DFT results

According to MACE-MPA-0 (machine-learned potential), ScFe2Ga4 (space group I4/mmm) (at 8 GPa) has a cell volume per atom of 13.8 Å3/atom.
At the MACE-MPA-0 (machine-learned potential) level, B2 TiPd (space group Pm-3m) (at 7.5 GPa) shows a cell volume per atom of 15.3 Å3/atom. In experiments on TiPd (Pm-3m) at ambient pressure, the volume is 16.08 Å³/atom (diffraction).
According to PBEsol, ordered Cu2HfSe2.5S0.5 (space group Pm) has a cell volume per atom of 20.2 Å3/atom.
At the PET-OMAD-S (machine-learned potential) level, Ti3Pt (space group Pm-3n) shows a cell volume per atom of 15.4 Å3/atom. When Ti3Pt (Pm-3n) is measured, the volume is 15.91 Å³/atom (diffraction).
At the MACE-MPA-0 (machine-learned potential) level, AgPtAu6 (space group I4/mmm) shows a cell volume per atom of 17.7 Å3/atom.
At the PET-OMAD-S (machine-learned potential) level, ordered In0.25Ga0.75P0.5As0.5 (space group R3m) (at 8 GPa) shows a cell volume per atom of 20.6 Å3/atom.
According to PET-OMat-S (machine-learned potential), Sc2Zn (space group I4/mmm) has a cell volume per atom of 21.1 Å3/atom.
According to EAM (force field), MgAg5 (space group P-62m) has a cell volume per atom of 17.9 Å3/atom.
According to PBEsol, PuPt3 (space group P4/mmm) (remark: not the ground state) has a cell volume per atom of 17.2 Å3/atom. In the lab, PuPt3 (Pm-3m) shows a volume of 17.32 Å³/atom (diffraction).
At the r2SCAN level, In5N3PAs (space group R3m) shows a cell volume per atom of 19.7 Å3/atom.
At the PBEsol level, AgTi7 (space group Fm-3m) shows a cell volume per atom of 16.6 Å3/atom.
According to PET-OMat-S (machine-learned potential), ordered NbNiGe0.5Si0.5 (space group Pmc2_1) has a cell volume per atom of 14.0 Å3/atom.